{"formula": "rhombohedral ordered Ga0.5Al1.5O3", "sg": "No. 148", "xc": "GGA-PBE", "volume [Å3/atom]": 10}
{"formula": "orthorhombic PtNiGeSi", "sg": "No. 31", "case": "(100) biaxial strain, ε_∥ = +2.4%, ε_⊥ = 0", "xc": "GGA-PBE", "calculated E_g [eV]": 0.0}
{"formula": "monoclinic Pb3SnTi2O9", "sg": "No. 8", "xc": "PBE0", "calculated smallest valence-to-conduction band gap at the same k-point [eV]": 4.639}
{"formula": "cubic GaN", "case": "under uniaxial strain of +2.25% in the [001] direction", "xc": "MACE-MPA-0 (machine-learned potential)", "volume [Å3/atom]": 12, "expt.": "unstrained GaN (P63mc): volume 11.52 Å³/atom (diffraction)"}
{"formula": "tetragonal MnPtAs", "sg": "No. 131", "xc": "revTPSS", "calculated E_g [eV]": 0.0}
{"formula": "cubic CsPbBr3", "sg": "No. 221", "case": "under uniaxial strain of +2.4% in the [110] direction", "xc": "rSCAN", "hole effective mass m_h* harmonically averaged over directions [m₀]": 0.199, "expt.": "unstrained CsPbBr3 (Pnma): hole mass 0.24 m_e (single crystal, angle-resolved photoelectron spectroscopy)"}
{"formula": "tetragonal Ba3ZrSn2O9", "sg": "No. 123", "case": "(001) plane strained biaxially by +2.4%", "xc": "r²SCAN+SOC", "calculated smallest valence-to-conduction band gap at the same k-point [eV]": 1.811}
{"formula": "orthorhombic CdVO3", "sg": "No. 65", "xc": "revTPSS", "electron band mass [m₀]": 0.84}
{"formula": "hexagonal BaMnO3", "sg": "No. 186", "case": "(0001) plane strained biaxially by +1.5%", "xc": "GGA-PBEsol", "volume [Å3/atom]": 14, "expt.": "unstrained BaMnO3 (P63/mmc): volume 13.54 Å³/atom (diffraction)"}
{"formula": "orthorhombic PbSi3C4", "sg": "No. 25", "case": "in the SnSi3C4 lattice", "xc": "GFN1-xTB (tight binding)", "wavenumber of the lowest-lying optical phonon at the Brillouin zone centre (negative if imaginary) [cm⁻¹]": 126.5}
{"formula": "monoclinic Sc3Ga3AlN7", "sg": "No. 8", "xc": "r²SCAN", "crystal density [g/cc]": 5.434, "average nearest-neighbour interatomic distance [angstrom]": 2.092, "a [angstrom]": 13.34, "cell parameter along the b axis [angstrom]": 3.082, "lattice parameter c [angstrom]": 7.512, "lattice parameter β (conventional cell) [degrees]": 111.8}
{"formula": "Hf3Ti2N5", "sg": "R-3m", "case": "+2% uniaxial strain along [0001]", "xc": "GGA-PBEsol", "calculated E_g [eV]": 0.0}